Simulation summary

According to r2SCAN, monoclinic BaGeO<sub>6</sub>S (P2<sub>1</sub>/c) has a cell volume per atom of 14.6 A^3/atom.

At the HSE06 level, Na8ZnMn2O3F8 (P3m1) shows a net magnetic moment μ of 0.00 Bohr magnetons per atom.

When CuO (C2/c) is measured, the volume is 10.13 Å³/atom (diffraction). According to r²SCAN+U, monoclinic copper monoxide (CuO) (P2<sub>1</sub>/c) has a cell volume per atom of 10.4 A^3/atom.

According to HSE06, trigonal V<sub>3</sub>CaLi<sub>3</sub>O<sub>3</sub>H<sub>9</sub>F<sub>23</sub> (P3) has an E<sub>form</sub> of -2.45 eV atom⁻¹.

According to r²SCAN+U, V2MgCuO6 (P21/c, #14) has a maximum magnetic moment on an individual atom of 0.79 μB.

At the r2SCAN level, Ta8MnB18 (R-3m) shows a cell volume per atom of 9.1 A^3/atom.

At the r2SCAN level, the (110) surface plane of orthorhombic MgK<sub>2</sub>SiO<sub>4</sub> (C222<sub>1</sub>) shows an E<sub>surf</sub> of 0.76 J m-2.

According to r2SCAN, triclinic BaCsSi<sub>2</sub>NH<sub>6</sub>F<sub>22</sub> (P1) has a ρ of 2.68 g/cc and an E<sub>coh</sub> of 3.85 eV atom⁻¹.

According to r²SCAN+rVV10, the (210) surface plane of cubic MnVK<sub>2</sub>H<sub>6</sub> (Fm-3m) has an E<sub>surf</sub> of 0.84 J m-2.

According to r2SCAN, rhombohedral CrInO<sub>3</sub> (R3c) has a net magnetic moment μ of 0.00 Bohr magnetons per atom.

At the r2SCAN level, the (210) surface of Sc3Ni8Zn3Al2 (Pm-3m) (no spin) shows an E<sub>surf</sub> of 1.86 J m-2.

According to r2SCAN, cubic Ni<sub>20</sub>Sc<sub>3</sub>P<sub>6</sub> (Fm-3m) has a calculated bandgap energy of 0.00 eV.

According to r2SCAN, BaY2Mg2C3 (I4/mmm) has a cell volume per atom of 20.3 A^3/atom.

According to r2SCAN, the (02-21) surface plane of rhombohedral ordered Hf<sub>0.5</sub>Ti<sub>0.5</sub>Mn<sub>2</sub> (R3m) has an E<sub>surf</sub> of 2.00 J m-2.

According to r2SCAN, orthorhombic ScGe<sub>3</sub>N<sub>5</sub> (Pbca) has a net magnetic moment μ of 0.00 Bohr magnetons per atom.

At the r2SCAN level, In5C3 (P-1) shows a net magnetic moment μ of 0.00 Bohr magnetons per atom.

According to r²SCAN+rVV10, LaHfO2(AsO4) (P21/c) has a cell volume per atom of 13.2 A^3/atom.

According to r2SCAN, rhombohedral Pd<sub>3</sub>BaSi<sub>5</sub> (R3m) has a cell volume per atom of 19.3 A^3/atom.

At the r²SCAN+rVV10 level, orthorhombic Sc<sub>2</sub>Te<sub>2</sub>S (Fddd) shows a calculated bandgap energy of 0.36 eV.

According to PBEsol, the (001) surface plane of tetragonal Ga<sub>4</sub>Cr<sub>2</sub>Lu (I4/mmm) has a vacuum work function of 4.04 eV.

At the PBEsol level, the (150) surface plane of orthorhombic FeLuGe<sub>2</sub> (Cmcm) (without spin polarization) shows an E<sub>surf</sub> of 1.17 J m-2.

At the r2SCAN level, the (21-1) surface plane of monoclinic Mn<sub>3</sub>Cr<sub>2</sub>H<sub>5</sub> (C2/m) shows a vacuum work function of 4.55 eV.

At the r2SCAN level, Hf4NiB (C2/m) shows a net magnetic moment μ of 0.00 Bohr magnetons per atom.

At the r2SCAN level, the (201) surface plane of monoclinic Mo<sub>2</sub>Ti<sub>2</sub>C<sub>3</sub> (C2/m) shows an E<sub>surf</sub> of 2.45 J m-2.

According to r²SCAN+rVV10, hexagonal TaSc<sub>2</sub>S<sub>5</sub> (P6<sub>3</sub>/mmc) (remark: the magnetic order is undecided) has a net magnetic moment μ of 0.05 Bohr magnetons per atom.

According to r²SCAN+rVV10, orthorhombic Pt<sub>3</sub>GeSe<sub>5</sub> (Pnma) has a ρ of 9.04 g/cc, an energy relative to competing phases of 97 meV atom⁻¹ and an E<sub>coh</sub> of 4.40 eV atom⁻¹.

At the r²SCAN+rVV10 level, monoclinic Zr<sub>5</sub>P<sub>10</sub>O<sub>28</sub>F<sub>14</sub> (C2/m) shows a cell volume per atom of 13.5 A^3/atom.

At the r2SCAN level, monoclinic RuGaO<sub>3</sub> (P2/c) shows a cell volume per atom of 10.1 A^3/atom.

At the r²SCAN+U level, monoclinic Ti<sub>2</sub>CrMn<sub>2</sub>Li<sub>5</sub>O<sub>10</sub> (C2/m) shows a maximum magnetic moment on an individual atom of 4.06 μB, a magnetization of 0.00 T and a ferromagnetic stabilization energy relative to the lowest competing magnetic order of -49 meV per magnetic atom.

According to r2SCAN, cubic Ag<sub>3</sub>B<sub>7</sub>O<sub>13</sub>Cl (F-43c) has a calculated bandgap energy of 0.60 eV.

According to r2SCAN, trigonal ordered Ba<sub>0.5</sub>Ca<sub>0.5</sub>Sn<sub>2</sub> (P-3m1) has a K<sub>0</sub> of 39 GPa.

At the r2SCAN level, orthorhombic CoZr<sub>3</sub>C (Cmcm) shows a G of 71 GPa and a tensile modulus of 182 GPa.